Calculated properties

B3LYP gives GaAl2AsBi2 (P3m1) (remark: doubtful: the k-mesh, or the interpolation on it, may be too coarse) a calculated smallest direct gap of 0.385 eV. hybrid DFT (HSE06) gives Tl2Ga3P3S3 (Pm) (on the lattice of Tl2In3P3S3) a calculated smallest direct gap of 0.980 eV. Experiment gives ZnAl2Se4 (I-4) a band gap of 3.52 eV (13 K, optical energy gap). HISS gives ZnAl2Se4 (I-42m) a calculated smallest direct gap of 3.616 eV. hybrid DFT (HSE06) predicts that LaAuCdSb2 (P3m1) has a calculated smallest direct gap of 0.580 eV, a hole mass (harmonic mean over directions) of 0.099 m_e, a shear modulus (Hill average) of 25.95 GPa, a Young's modulus (Hill average) of 67.21 GPa, an elastic constant C11 of 113.5 GPa and an elastic constant C12 of 37.09 GPa. hybrid DFT (HSE06) predicts that MgB2C2 (I4/mcm) has a calculated smallest direct gap of 2.040 eV. GW (G₀W₀@r2SCAN) gives In3Al2As5 (R3m) a calculated smallest direct gap of 1.092 eV. hybrid DFT (HSE06) gives Cd8SeTe7 (P-42m) a calculated smallest direct gap of 1.579 eV. hybrid DFT (HSE06) gives Zr3PbO8 (P-43m) a calculated smallest direct gap of 3.914 eV. HISS+SOC predicts that NaCdIrH6 (F-43m) has a calculated smallest direct gap of 5.478 eV. hybrid DFT (HSE06) predicts that ordered Ga0.2Al0.8As0.8Sb0.2 (Imm2) has a calculated smallest direct gap of 1.849 eV. MVS predicts that FrHO (Cmc21) has a calculated smallest direct gap of 4.459 eV. DFT (LDA) gives LiSrAs (P-6m2) (on the lattice of LiBaAs) a calculated smallest direct gap of 0.699 eV. hybrid DFT (HSE06) gives Ca2AsI (R3m) a calculated smallest direct gap of 2.680 eV. DFT (LDA) predicts that BaSrZnMoO6 (F-43m) has a calculated smallest direct gap of 2.317 eV. DD-r2SCANH gives YGaF6 (Fm-3m) (+2% biaxial strain in the (001) plane, other dimensions held) a calculated smallest direct gap of 12.82 eV. evGW0@r2SCAN predicts that SbBr3 (P-1) (at 4 GPa) has a calculated smallest direct gap of 3.013 eV. DFT (r2SCAN) gives InGa6P7 (R3m) (at 4 GPa) a calculated smallest direct gap of 1.624 eV. DFT (r2SCAN) gives LuAuOS (Cmme) (on the lattice of LaAuOS) a calculated smallest direct gap of 0.846 eV. DFT-PBEsol gives ordered Cd0.625Hg0.375S (P3m1) (-1% biaxial strain in the (0001) plane) a calculated smallest direct gap of 0.241 eV. r2SCANh predicts that Ba4BiTaO8 (Cmmm) has a calculated smallest direct gap of 3.246 eV. DD-r2SCANH gives YGaAl2N4 (Pmm2) (+1.2% uniaxial strain along [010]) a calculated smallest direct gap of 4.173 eV. In experiments on ZrO2 (tetragonal, P42/nmc), the smallest direct gap is 5.87 eV (film, nanostructure, 5 nm layers in Al2O3 nanolaminate, Al2O3 absorption subtracted, optical transmission and reflection). DFT (r2SCAN) gives t-ZrO2 (+2% uniaxial strain along [001]) a calculated smallest direct gap of 4.747 eV. hybrid DFT (HSE06) predicts that CuHg2GaSe4 (I-4) has a calculated smallest direct gap of 0.467 eV and a hole mass (harmonic mean over directions) of 0.125 m_e. hybrid DFT (HSE06) predicts that ordered Mg0.375Hg0.125Zn0.5Te (P3m1) has a calculated smallest direct gap of 1.463 eV and a hole mass (harmonic mean over directions) of 0.333 m_e. DFT (r2SCAN) predicts that B3N2P (C222) (at 3 GPa) has a calculated smallest direct gap of 1.675 eV. Experiment gives In2O3 (cubic, Ia-3) a band gap of 2.8 eV (direct). PBE0-1/3 predicts that In2O3 (Pbcn) has a calculated smallest direct gap of 4.107 eV. SCAN0 gives layered LiCoO2 a calculated smallest direct gap of 5.928 eV. DFT (r2SCAN) predicts that CaZn4Se4Te (Imm2) (+4.5% shear strain between [100] and [010]) has a calculated smallest direct gap of 1.525 eV. hybrid DFT (HSE06) gives ordered Mg0.75Zn0.25O (Pmmm) (-3% uniaxial strain along [010]) a calculated smallest direct gap of 5.582 eV. When CuBiW2O8 (P1) is measured, the smallest direct gap is 1.95 eV (powder, optical absorption). OFR2 gives CuBiW2O8 (P1) a calculated smallest direct gap of 1.304 eV. DD-r2SCANH predicts that Na2LaSbTe4 (P2/m) has a calculated smallest direct gap of 1.952 eV. DFT-PBEsol gives Na2ThBr2I4 (C2/m) a calculated smallest direct gap of 3.257 eV.